First-principles data

Compound, Space group, System, Theory, Remark, Result, lab value
rhombohedral LaGaO3, R-3c, "yttrium at the lanthanum position, 1 in 6", HSE06, -, calculated maximum bandgap in the neighbourhood of the Fermi energy 5.568 eV; calculated E_LUMO − E_HOMO 5.568 eV, undoped LaGaO3 (Pnma): band gap 4.4 eV
Sc4Ru2GaSn, R-3m, "Pb substituting for Sn, 1 in 4", PBEsol, -, density of states within about 0.4 eV of the Fermi energy 0.518 states/eV per atom, -
rhombohedral Na3VO3S, R3c, "nitrogen at the sulfur position, 1 in 4", HLE17, -, net μ_spin per cell 0.994 μ_B; maximum local spin moment 0.741 μ_B, -
tetragonal Y2CoAl, P4/mmm, "zinc at the aluminum position, 1 in 8", r2SCAN, doubtful, net μ_spin per cell 6.314 μ_B, -
orthorhombic SrCaHgP2 (100) surface, Cmc2_1, 8.5 Å film, PBEsol, -, ionization potential (IP) 3.98 eV, -
hexagonal FrZnAs, P6_3/mmc, "neutral vacancy on the zinc sublattice, 24-atom cell, from the pure elements", r2SCAN+D3(BJ)-ATM, doubtful, formation energy E_f 2.02 eV, -
rhombohedral Pd4In3, R-3, "zinc at the indium position, 1 in 12", r2SCAN+rVV10, -, density of states within about 0.4 eV of the Fermi energy 0.365 states/eV per atom, -
monoclinic NbVMo3, C2/c, "titanium at the molybdenum position (next to 7 Mo, 6 Nb and 1 V), 1 in 18", r2SCAN, -, density of states within about 0.4 eV of the Fermi energy 0.698 states/eV per atom, -
orthorhombic Ta2WSn, Ama2, -, r2SCAN, -, cell volume per atom 17.9 Å³/atom, -
tetragonal MnFeSi4, P4/mmm, "germanium at the silicon position (next to 4 Mn and 1 Si), 1 in 36", PBEsol, -, density of states within about 0.4 eV of the Fermi energy 0.538 states/eV per atom; spin polarization around the Fermi energy -6.73 %; net μ_spin per cell 3.037 μ_B; maximum local spin moment 0.315 μ_B, -
Mg5Ta3N8, R-3m, "neutral N vacancy (next to 3 Mg and 3 Ta), 32-atom cell", PBEsol, -, density of states within about 0.4 eV of the Fermi energy 0.187 states/eV per atom, -
TaGeTe4, -, "Bi substituting for Ge in a sheet, 1 in 6", r2SCAN, "doubtful: the cells may differ in a second way, such as a distortion that only some of them made, so their differences needn't come from the stated change", substitution energy 0.37 eV, -
Mg2Cd3S3Te2, Cm, "Sb substituting for S (site 2 of 3), 1 in 9", r2SCAN, -, unit-cell parameter a 7.460 angstrom; b-axis length 4.308 angstrom; unit-cell parameter c 18.06 angstrom; average bond length at the dopant site (4 nearest neighbors) 2.736 angstrom; volume change per atom 1.868 %, -
tetragonal SrNiAgGe, P4/nmm, -, PBEsol, -, density of states within about 0.2 eV of the Fermi energy 0.647 states/eV per atom; Voigt–Reuss–Hill shear modulus 18.05 GPa; Hill-averaged Young's modulus 48.69 GPa; elastic stiffness constant C11 87.29 GPa; elastic stiffness constant C12 32.28 GPa; elastic stiffness constant C13 42.79 GPa, -
Sr2LaTe3, P-3m1, -, vdW-DF, -, density of states within about 0.2 eV of the Fermi energy 0.386 states/eV per atom, -
tetragonal Ba2NiO4, I4/mmm, -, HSE06, -, bulk modulus K 100 GPa, -
CaMg2S3, Immm, "(010) surface, 13.5 Å film", PBEsol, -, calculated lowest direct band-gap energy E_dir 3.083 eV, -
monoclinic AgSbSeS2, Cm, -, PET-OMat-S (machine-learned potential), -, transverse elastic wave velocity in the polycrystal 1.528 km s⁻¹; elastic-constant Debye temperature T_D 171.8 K, -
tetragonal KNaSmTaO5, P4/nmm, -, r2SCAN, -, calculated VBM–CBM gap 0.00 eV, -
orthorhombic Ru2CuAl3 (001) surface, Pmma, 12.6 Å film, MS1, -, density of states within about 0.2 eV of the Fermi energy 0.576 states/eV per atom, -
tetragonal CdSn4Te5 (110) surface, I4, 13.9 Å film, mTASK, -, calculated VBM–CBM gap 0.24 eV, -
orthorhombic Ca2PdCuAl4, Amm2, "neutral vacancy on the aluminum sublattice (12-fold site), 32-atom cell", SOGGA11, -, density of states within about 0.4 eV of the Fermi energy 0.438 states/eV per atom, -
orthorhombic Mg2OS, Pmmn, "neutral interstitial magnesium, 32-atom cell", PBEsol, "doubtful: the moment doesn't fit the electron count, so bands are partly filled on this k-mesh", net μ_spin per cell 0.738 μ_B; maximum local spin moment 0.121 μ_B, -
orthorhombic MgGa (010) surface, Cmcm, 9.8 Å film, TM, -, E_vac − E_F 3.66 eV, -
rhombohedral Sc4Ag2ZnGa (11-20) surface, R-3m, 9.5 Å film, MACE-MPA-0 (machine-learned potential), -, surface energy γ 1.15 J m⁻², -
Zr7CN6, C2/m, "neutral N vacancy (site 2 of 3), 42-atom cell", SOGGA, -, density of states within about 0.4 eV of the Fermi energy 0.318 states/eV per atom, -
La2BiTe, I41/amd, "(101) surface, 11.6 Å film", HISS, doubtful: it includes the strain energy of another functional's geometry, surface energy γ 0.75 J m⁻², -
rhombohedral AlMg2SbO6, R3, -, HSE06, -, conduction-band effective mass 0.40 m₀, -
trigonal Cd2Zn4S3Se3, P3m1, "neutral vacancy on the zinc sublattice (site 4 of 4), 48-atom cell, from the pure elements", PBEsol, doubtful, formation energy E_f 2.97 eV, -
FeCo2Pt5Ni2, P2/m, -, PBEsol, -, smallest interatomic separation 2.524 angstrom, -
Ba3InS4Cl, I4/mcm, "neutral Ba vacancy (10-fold site), 36-atom cell", r2SCAN, -, mean radial displacement of the defect's first coordination shell (positive outward) 0.183 angstrom; maximum host-atom displacement Δr_max 0.260 angstrom, -
tetragonal CuCo2Te4, I4_1/amd, "antimony at the tellurium position, 1 in 16", HISS, -, density of states within about 0.4 eV of the Fermi energy 0.232 states/eV per atom, -